DFT results

Experimentally, unstrained BN (F-43m) has a volume of 5.91 Å³/atom (diffraction). Calculations on w-BN (+0.75% biaxial strain in the (0001) plane) with PBEsol yield a V/N of 6.0 Å³ per atom. Calculations on tetragonal Ga$_2$PN [P$\bar{4}$m2] with r2SCAN yield a V/N of 15.4 Å³ per atom. Calculations on monoclinic TiNiGe$_2$Si$_2$ [C2] with PET-OMat-S (machine-learned potential) yield an E$_{form}$ of -0.12 eV atom⁻¹. With GW (G0W0@PBE), we obtain for HfTiZr2O8 [P-42m] (+1.5% uniaxial strain along [001]) a calculated minimum vertical band gap of 5.210 eV. With PW91, we obtain for orthorhombic Ag$_2$PdSn [Pmm2] an E$_{form}$ of -0.16 eV atom⁻¹. With SevenNet-l3i5 (machine-learned potential), we obtain for Mg3CdS4 [P-43m] (-1.5% biaxial strain in the (111) plane) a V/N of 23.4 Å³ per atom. With PBE+D3(BJ), we obtain for orthorhombic ordered WS$_{0.5}$Se$_{1.5}$ [Pmn2$_1$] (-1.5% biaxial strain in the (001) plane) (remark: without LO-TO splitting) an ω$_{max}$(Γ) of 398 cm-1. Calculations on orthorhombic Pb$_2$SnTiO$_6$ [Imm2] with MACE-MPA-0 (machine-learned potential) yield an E$_{form}$ of -1.99 eV atom⁻¹. With MACE-MPA-0 (machine-learned potential), we obtain for Pb2HfZrO6 [P4/mmm] (at 8 GPa) a lowest optical-branch frequency at the BZ center (negative for an imaginary mode) of -117.4 cm-1. Calculations on 8H-SiC [P63mc] (-3% uniaxial strain along [0001]) with r2SCAN yield a mean transverse normal strain of 0.287 %. Calculations on geikielite (MgTiO$_3$) with PBE (remark: doubtful) yield a m$_e$* of 3.64 m0. Calculations on CuIn4AuSn4 [C2] with PET-OMat-S (machine-learned potential) yield a lowest optical-branch frequency at the BZ center (negative for an imaginary mode) of 33.60 cm-1. Calculations on tetragonal Cu$_2$InGaSe$_4$ [I$\bar{4}$] (+0.75% biaxial strain in the (110) plane) with PET-OMAD-S+D3(BJ) (machine-learned potential) yield a strain energy E$_s$ of 0.851 meV atom⁻¹ and a half-trace of the in-plane stress tensor (compression negative) of 0.818 GPa. Experiment gives MoS2 (R3m) a volume of 17.73 Å³/atom (diffraction). Calculations on monoclinic MoS$_2$ [P2$_1$/m] with rev-vdW-DF2 yield a V/N of 18.1 Å³ per atom. With BLYP, we obtain for rhombohedral Co$_5$Pd [R32] (remark: doubtful: it includes the strain energy of another functional's geometry) an E$_{form}$ of 0.13 eV atom⁻¹. With GFN1-xTB (tight binding), we obtain for an isolated sheet of MoSSe (+1% biaxial strain in its plane) a strain energy E$_s$ of 1.994 meV atom⁻¹ and a mean in-plane stress (σ$_{xx}$ + σ$_{yy}$)/2 (negative in compression) of 0.983 N/m. With LDA, we obtain for an isolated sheet of BiInBr$_6$ (+1.2% biaxial strain in its plane) a calculated VBM–CBM gap of 2.75 eV. With PBE, we obtain for orthorhombic Ti$_8$Co$_7$Al$_{15}$ [Imm2] a maximum site-projected spin moment of 0.000 μB. Calculations on NiSn3P4 [I-42m] (at 4 GPa) with PBE (remark: doubtful) yield an electronic DOS in a window of about ±0.2 eV centered on the Fermi energy of 0.069 states/eV per atom. With LDA, we obtain for monoclinic Pb$_2$Ge$_2$Se$_3$Te$_3$ [Cm] a V/N of 26.3 Å³ per atom. Calculations on cubic CoTi [Pm$\bar{3}$m] (on the lattice of CoFe) with PBE (remark: doubtful) yield a magnetic moment per atom of 0.33 μ_B/atom. Experimentally, unstrained LiTaO3 (R3c) has a volume of 10.56 Å³/atom (diffraction). Calculations on LiTaO3 [R-3c] (+3% biaxial strain in the (0001) plane) with r2SCAN yield a V/N of 11.1 Å³ per atom. As measured, Sn (Fd-3m) at ambient pressure has a band gap of 0 eV (at an unstated temperature). Calculations on Sn [Pm-3m] (at 4 GPa) with WC yield a calculated VBM–CBM gap of 0.00 eV. With PBEsol, we obtain for rhombohedral BeZnS$_2$ [R3m] (+3% biaxial strain in the (0001) plane) a relative change in the (0001) interplanar spacing of -1.539 %.